Calculated properties

hcp Fe (space group P63/mmc), -1.5% uniaxial strain along [11-20] | PW91 (remark: doubtful) | calculated bandgap energy 0.0 eV [observed: unstrained Fe (Im-3m): band gap = 0 eV (a metal, no gap)]
barium strontium tungsten oxide (BaSrW$_2$O$_6$) (space group Fm-3m) | PBE | density of states within about 0.2 eV of the Fermi energy 0.311 states/eV per atom
strontium titanium niobium oxide (Sr$_2$TiNbO$_6$) (space group P4/mmm) | r2SCAN | density of states within about 0.2 eV of the Fermi energy 0.199 states/eV per atom
MnAgF₃ (space group Pm3̄m) | PBEsol (remark: not the ground state) | crystal density 5.408 g/cm³ | mean nearest-neighbour distance 2.204 Å | unit cell dimension a 4.071 Å | avg. NN distance at the Ag site (12 neighbors) 2.879 Å [observed: a = 4.03 Å (cubic perovskite)]
intermetallic IrCo (space group Pm) | PET-OMat-S (machine-learned potential) | volume per atom 13 Å³/atom
Ge$_2$OF$_2$ (space group C2/m), biaxially strained by -1% in the (001) plane | mBJ | calculated bandgap energy 3.7 eV
lutetium scandium fluoride (LuSc$_2$F$_9$) (space group Cmmm) | PBEsol (remark: doubtful) | electron band mass 2.38 mₑ
MgZn$_2$S$_2$Se (space group P3m1) | optB88-vdW | calculated minimum direct band gap 2.023 eV
HfTaGe$_2$Si$_2$ (space group C2) | SevenNet-0 (machine-learned potential) | enthalpy of formation -0.4 eV/atom
WMoS3Te (space group Imm2), -2.25% biaxial strain in the (010) plane | PBE+D3(BJ) | unit cell dimension a 3.162 Å | cell length b 25.90 Å | lattice parameter c 5.433 Å | crystal density 7.517 g/cm³ | mean nearest-neighbour distance 2.442 Å | shortest Mo–neighbor distance in the first coordination shell 2.390 Å
Ga$_4$Te$_2$SeS, 2D form, ε$_{biax}$ = -2.4% in plane | LDA (remark: doubtful) | VBM depth below vacuum 5.3 eV
In$_2$PAs (space group R3m) | PBE0 | calculated bandgap energy 1.2 eV
CaRh2 (space group Fd-3m), at 2.5 GPa | PET-OMat-S (machine-learned potential) | volume per atom 18 Å³/atom
intermetallic Fe$_2$Co$_3$Ni$_3$ (space group P4mm), +1% [001] uniaxial strain | PBEsol | unit cell dimension a 3.474 Å | lattice parameter c 7.030 Å | crystal density 9.094 g/cm³ | mean nearest-neighbour distance 2.454 Å | shortest Fe–neighbor distance in the first coordination shell 2.450 Å | first-shell Fe bond distance (max.) 2.491 Å
MgGeN$_2$ (space group Pna2$_1$), in the MgSiN$_2$ lattice | HSE06@PBE | calculated minimum direct band gap 4.896 eV [observed: MgGeN2 (Pna21): band gap = 4.28 eV (film, optical transmittance)]
barium bismuth tantalum oxide (Ba$_2$BiTaO$_6$) (space group I4/m), -1.2% [001] uniaxial strain | r2SCAN | min. optical phonon freq. at Γ (imag. as negative) -56.27 cm⁻¹
manganese sulfide (MnS$_2$) (space group Fd-3m), -0.75% [111] uniaxial strain | PBEsol | volume per atom 17 Å³/atom [observed: unstrained MnS2 (Pa-3): volume = 18.76 Å³/atom (diffraction)]
AsSbSe$_2$Te (space group R3m) | MACE-MPA-0+D3(BJ) (machine-learned potential) | bulk modulus 42 GPa
hexagonal diamond Si | GW (G0W0@LDA) | calculated bandgap energy 1.0 eV [observed: band gap = 1.2 eV (4-layer polytype, optical transmission)]
Au2ClBr (space group Amm2) | PBE | density of states within about 0.2 eV of the Fermi energy 0.195 states/eV per atom | Fermi-surface average of v$_F$ 3.595 10⁵ m/s
Ge$_2$HfZrO$_6$ (space group P4/mmm), in the Ge$_2$HfTiO$_6$ lattice | PBE | calculated minimum direct band gap 1.633 eV
tantalum zirconium carbide (TaZrC) (space group P3m1) | PET-OMat-S (machine-learned potential) | min. optical phonon freq. at Γ (imag. as negative) 24.87 cm⁻¹
Co3Ni5B4 (space group Amm2) | PBEsol | calculated bandgap energy 0.0 eV
intermetallic Zr$_3$TiZn$_8$ (space group R3m), +2.25% [0001] uniaxial strain | r2SCAN | volume per atom 16 Å³/atom
intermetallic Ru$_2$Cu$_3$ (space group R-3m) | SevenNet-l3i5 (machine-learned potential) | bulk modulus 174 GPa
tetragonal GeS$_2$ (space group I-42d) | r²SCAN+D3(BJ) | calculated minimum direct band gap 2.937 eV
cobalt platinum nickel silicide (Co$_2$PtNiSi$_4$) (space group Pm), P = 3 GPa | PBEsol | volume per atom 12 Å³/atom
intermetallic NiFe (space group R-3m), +0.5% [0001] uniaxial strain | PBEsol | density of states within about 0.2 eV of the Fermi energy 0.891 states/eV per atom | Fermi-surface average of v$_F$ 3.555 10⁵ m/s | spin polarization near E$_F$ -47.64 % | max. atomic spin moment m$_s$ 2.435 μ_B | strain energy 0.243 meV per atom | uniaxial stress (tension positive) 1.855 GPa [observed: unstrained Fe0.5Ni0.5 (alloy, Fm-3m): ordered moment = 2.54 μB (single crystal, for Fe, 300 K, disordered, neutron scattering)]
tungsten niobium carbide (W$_2$NbC$_3$) (space group Immm) | AM05 (remark: doubtful: it includes the strain energy of another functional's geometry) | enthalpy of formation -0.1 eV/atom
Ti$_2$Pt$_2$GeSi (space group P-4m2), +1.5% biaxial strain in (001), no Poisson relaxation | PBEsol | calculated bandgap energy 0.8 eV
CdZnSe2 (space group P63mc), +3% biaxial strain in the (0001) plane | PET-OMat-S (machine-learned potential) | volume per atom 28 Å³/atom
InGaSb2 (space group P3m1), +2% biaxial strain in the (0001) plane, other dimensions held | PBEsol | strain energy 7.283 meV per atom | average in-plane stress (tensile positive) 2.058 GPa